| Formula | Space group | Case | measured | Theory | Remark | Result |
|---|---|---|---|---|---|---|
| HgThN | P21/m | - | - | DFT-r2SCAN | - | calculated density 11.11 g/cm^3; energy relative to competing phases -55 meV atom⁻¹; cohesion energy 5.03 eV/atom; electronic density of states at the Fermi level N(E_F) 0.32 per eV per atom |
| perovskite yttrium chromite | - | - | - | r2SCAN+U | - | net spin moment 0.00 Bohr magnetons per atom |
| ScHf4N5 | R-3m | interstitial P | - | DFT-r2SCAN | with one N atom pushed out of its site | P–host binding energy for a single guest atom -5.69 eV; ΔV on adding one P atom 21.4 Å^3 |
| LiRh4Al3 | #139 | - | - | DFT-r2SCAN | - | modulus of rigidity 109 GPa; E-modulus 274 GPa |
| Rb6PdSn2 | #166 | - | - | DFT-r2SCAN | - | net spin moment 0.00 Bohr magnetons per atom |
| PbZn11Mo12O48 | #5 | - | - | DFT-HSE06 | - | volume 12.6 Å³ per atom |
| BeHfTe | Cmcm | - | - | HSE06 with spin-orbit coupling | - | decrease in the HSE06 bandgap on including SOC 0.00 eV |
| rock-salt cadmium sulfide | #225 | Be in an interstitial position | - | DFT-r2SCAN | sensitive to the k-mesh, may include the filling of a band | Be–host binding energy for a single guest atom -0.48 eV |
| NaCu2O2 | #62 | (001) surface plane | - | DFT-r2SCAN | - | DFT-r2SCAN adsorption energy of atomic hydrogen 0.42 eV; DFT-r2SCAN adsorption energy of atomic sulfur 1.60 eV; r²SCAN adsorption energy difference ΔE_H* − ΔE_S* -1.18 eV |
| potassium silver carbonate | #73 | - | - | DFT-r2SCAN | - | ΔE_f -1.43 eV/atom |
| CuAlTe2 | I-42d | Si on Te's site | - | the study of a defect (r2SCAN, against HSE06's band edges) | - | ΔE_f of the defect at midgap under optimal growth conditions for its formation 1.87 eV |
| Nb4Cu3 | P6/mmm | - | - | DFT-r2SCAN | - | net spin moment 0.00 Bohr magnetons per atom |
| Zr3Fe4Si4 | #71 | - | - | DFT-r2SCAN | - | calculated density 6.24 g/cm^3; energy relative to competing phases 19 meV atom⁻¹; cohesion energy 5.57 eV/atom; electronic density of states at the Fermi level N(E_F) 0.48 per eV per atom |
| Y2ScN3 | #71 | - | - | DFT-r2SCAN | - | area-averaged γ of the equilibrium crystal shape (ECS) 1.13 J m⁻²; surface area fraction of the dominant form on the equilibrium crystal shape 67 %; Wulff shape flatness 1.002; elongation ratio of the Wulff shape 1.01; ECS sphericity 0.81; formation energy of a 5-nanometer particle -1.832 eV/atom |
| α-SnSe | Pnma | - | SnSe (Fm-3m): volume = 27.27 Å³/atom (diffraction) | vdW-DF3-opt2 | - | volume 27.0 Å³ per atom |
| kesterite Ag2ZnGeS4 | #82 | - | - | DD-r2SCANH with spin-orbit coupling | - | excess of the smallest direct bandgap over the fundamental bandgap at the DD-r2SCANH level 0.00 eV |